We ran PET-OMat-S (machine-learned potential) on PdCoGeSi in Pm and found that its average volume per atom is 14.0 Å³ per atom.
When BaCuTiO₄ in I4mm (6 GPa) is calculated with GGA-PBEsol, the average volume per atom is 12.0 Å³ per atom.
We ran rev-vdW-DF2 on SnTiTe₄ in P3̄m1 (6 GPa) and found that its average volume per atom is 26.0 Å³ per atom.
When D023 ZrAl3 in I4/mmm is calculated with GGA-PBE, the average volume per atom is 17.5 Å³ per atom. In the lab, it shows a volume of 17.28 Å³/atom (diffraction).
We ran GGA-PBEsol on SnO₂ in P6₃/mmc and found that its average volume per atom is 28.6 Å³ per atom. In the lab, SnO2 (P42/mnm) shows a volume of 11.97 Å³/atom (diffraction).
We ran GGA-PBEsol on VO2 in I4/mmm (+1% uniaxial strain along [001]) and found that its average volume per atom is 23.1 Å³ per atom. As measured, unstrained VO2 (P21/c) has a volume of 9.79 Å³/atom (diffraction).
We ran MACE-MPA-0 (machine-learned potential) on GePbCSn in Pmm2 (remark: doubtful: it relaxed to a cell whose proportions differ from the given one's by over 8%) and found that its average volume per atom is 23.6 Å³ per atom.
We ran r2SCAN meta-GGA on Si₂GeSn in P3m1 (uniaxial strain ε = +1.5% along [0001]) and found that its average volume per atom is 24.4 Å³ per atom.